[PET-MAD-S 1.6 (machine-learned potential)] LaScRu in #129 (remark: doubtful: it relaxed to a cell whose proportions differ from the given one's by over 8%): shear modulus (VRH average) = 13.70 GPa, Hill-averaged Young's modulus = 38.38 GPa, elastic stiffness c11 = 67.26 GPa, elastic stiffness c12 = 50.47 GPa, elastic stiffness c13 = 70.28 GPa, elastic stiffness c33 = 132.3 GPa
[BLYP] SnSi6C in #111, -1.2% isotropic strain within the (001) plane: volume = 19.6 Å^3/atom
[MS-PBEl] Ti6Al2C in Fm-3m: E_f = -0.42 eV atom⁻¹
[hybrid DFT (HSE06)] Cu2SiO4 in I-42d, +1.6% biaxial strain in the (001) plane (remark: doubtful): calculated Eg = 2.60 eV
[DFT-PBEsol] ZrTiPt2Si2 in P-4m2, -1.5% biaxial strain in the (001) plane: lowest q = 0 optical phonon frequency ν_opt (minus sign if imaginary) = 105.5 1/cm
[hybrid DFT (HSE06)] V2MoCr in F-43m, +1.5% biaxial strain in the (001) plane: volume = 13.2 Å^3/atom
[HSE06+D3(BJ)] PtSn2Se6 in #148: calculated Eg = 0.96 eV
[BEEF-vdW] CrB2 in #166: volume = 7.8 Å^3/atom; vs experimental value: CrB2 (P6/mmm): volume = 7.82 Å³/atom (diffraction)
[DFT (r2SCAN)] Ta2Se3 in #11, -2.4% isotropic strain within the (100) plane: lowest q = 0 optical phonon frequency ν_opt (minus sign if imaginary) = 76.94 1/cm
[hybrid DFT (HSE06)] La2Pt4ZnAg3 in #21, -1% isotropic strain within the (100) plane: DOS near EF (about ±0.2 eV) = 0.281 states/eV per atom, elastic strain energy = 2.258 meV per atom, average in-plane normal stress (+ tensile, − compressive) = -1.775 GPa
[DFT (r2SCAN)] CdHfF6 in #225, at p = 16 GPa: volume = 16.3 Å^3/atom
[r2SCAN-L] GaAl3P3Sb in Cm, -1% uniaxial strain along [010]: elastic strain energy = 0.158 meV per atom, σ_uniaxial (tensile > 0) = -1.155 GPa